First-principles data

## Li2MgI4 (P-42m, #111)
DFT-PBE results
remark: without LO-TO splitting
highest optical phonon frequency at Γ: 295 1/cm

## 1T-SnSe2 (P-3m1), +1.8% shear strain between [1-100] and [0001]
rev-vdW-DF2 results
remark: without LO-TO splitting
highest optical phonon frequency at Γ: 236 1/cm

## HfSSe (P2_1/m, #11), uniaxial [001] strain of +1.6%
DFT (LDA) results
remark: without LO-TO splitting
highest optical phonon frequency at Γ: 315 1/cm

## HfZr2CN2 (P3m1, #156)
PET-OMAD-S (machine-learned potential) results
remark: without LO-TO splitting
highest optical phonon frequency at Γ: 602 1/cm

## fluorite MgF2
PBE+D3 results
remark: without LO-TO splitting
highest optical phonon frequency at Γ: 394 1/cm
measured: MgF2 (P42/mnm): highest zone-centre phonon 515 cm⁻¹ (polarized Raman scattering at room temperature)

## CaZnSeTe (R3m, #160)
PET-OMat-S (machine-learned potential) results
remark: without LO-TO splitting
highest optical phonon frequency at Γ: 218 1/cm

## CuTlSSe (Pmm2, #25)
DFT-PBEsol results
remark: without LO-TO splitting
highest optical phonon frequency at Γ: 255 1/cm

## La5Pb3C (P6_3/mcm, #193)
DFT-r2SCAN results
remark: without LO-TO splitting
highest optical phonon frequency at Γ: 429 1/cm

## GaBP2 (R3m, #160), (0001) plane strained biaxially by -4.5%, remaining dimensions unchanged
PET-OMat-S+D3(BJ) (machine-learned potential) results
remark: without LO-TO splitting
highest optical phonon frequency at Γ: 756 1/cm

## tetragonal perovskite RbTaO3 (P4mm)
MACE-MPA-0 (machine-learned potential) results
remark: without LO-TO splitting
highest optical phonon frequency at Γ: 552 1/cm

## GePbC2 (P-6m2, #187)
r2SCAN+rVV10 results
remark: without LO-TO splitting
highest optical phonon frequency at Γ: 788 1/cm

## La2Si2O7 (Fd-3m, #227), uniaxial [001] strain of -2.4%
MACE-MPA-0+D3(BJ) (machine-learned potential) results
remark: without LO-TO splitting
highest optical phonon frequency at Γ: 690 1/cm

## TaS2, sheet, on the lattice of TaSe2
DFT-PBE results
remark: without LO-TO splitting
highest optical phonon frequency at Γ: 343 1/cm

## IrCo3Si4 (R3)
DFT-PBE results
remark: without LO-TO splitting
highest optical phonon frequency at Γ: 421 1/cm

## Cs2AgScF6 (Fm-3m), on the lattice of Cs2AgGaF6
DFT-PBEsol results
remark: without LO-TO splitting
highest optical phonon frequency at Γ: 533 1/cm

## Li2CdPb (Fm-3m, #225)
DFT-PBE results
remark: without LO-TO splitting
highest optical phonon frequency at Γ: 291 1/cm

## Mg2PdAg (P4/mmm, #123), ε_biax = +1.2% in the (110) plane
DFT-PBE results
remark: without LO-TO splitting
highest optical phonon frequency at Γ: 263 1/cm

## Ti3TaNb2C6 (P-6m2, #187)
PET-OMat-S (machine-learned potential) results
remark: without LO-TO splitting
highest optical phonon frequency at Γ: 827 1/cm

## LuYO3 (P3m1, #156), cell parameters taken from LaYO3
DFT (LDA) results
remark: without LO-TO splitting
highest optical phonon frequency at Γ: 480 1/cm

## WSSe, freestanding sheet, +1.5% equibiaxial in-plane strain
CHGNet 0.3.0 (machine-learned potential) results
remark: without LO-TO splitting
highest optical phonon frequency at Γ: 361 1/cm

## LaAgAl3 (I4mm, #107)
SevenNet-0 (machine-learned potential) results
remark: without LO-TO splitting
highest optical phonon frequency at Γ: 313 1/cm

## InTe (Fm-3m, #225), uniaxial [001] strain of -3%
DFT-PBEsol results
remark: without LO-TO splitting
highest optical phonon frequency at Γ: 125 1/cm

## B2 LiHg
DFT-r2SCAN results
remark: without LO-TO splitting
highest optical phonon frequency at Γ: 261 1/cm

## PtPdSi (F-43m, #216)
rev-vdW-DF2 results
remark: without LO-TO splitting
highest optical phonon frequency at Γ: 322 1/cm

## ordered Sn0.125Si0.875 (Pm, #6), ε_biax = -0.75% in the (100) plane
GFN1-xTB (tight binding) results
remark: without LO-TO splitting
highest optical phonon frequency at Γ: 474 1/cm

## TaMo (Cmmm, #65)
DFT-r2SCAN results
remark: without LO-TO splitting
highest optical phonon frequency at Γ: 217 1/cm

## InGaNSb (Pmm2, #25)
MACE-MPA-0 (machine-learned potential) results
remark: doubtful: it relaxed to a cell whose proportions differ from the given one's by over 8%; without LO-TO splitting
highest optical phonon frequency at Γ: 441 1/cm

## ordered SrSe0.25S0.75 (Pm-3m, #221)
WC results
remark: without LO-TO splitting
highest optical phonon frequency at Γ: 201 1/cm

## HfMo2IrO8 (C2/m)
PET-OMat-S (machine-learned potential) results
remark: without LO-TO splitting
highest optical phonon frequency at Γ: 712 1/cm

## Y2O3 (R-3c, #167)
PET-MAD-S 1.6 (machine-learned potential) results
remark: without LO-TO splitting
highest optical phonon frequency at Γ: 581 1/cm
measured: Y2O3 (Ia-3): highest zone-centre phonon 592 cm⁻¹ (powder, Raman)

## NbP (I41md), -3% biaxial strain in the (110) plane
DFT-PBEsol results
remark: without LO-TO splitting
highest optical phonon frequency at Γ: 433 1/cm
measured: unstrained NbP (I41md): highest zone-centre phonon 391 cm⁻¹ (single crystal, Raman at room temperature)

## alpha-quartz SiO2, ε_biax = -1.5% in the (0001) plane
vdW-DF-cx results
remark: without LO-TO splitting
highest optical phonon frequency at Γ: 1090 1/cm
measured: unstrained SiO2 (P3221): highest zone-centre phonon 1157 cm⁻¹ (1.5 K, infrared reflectivity fit)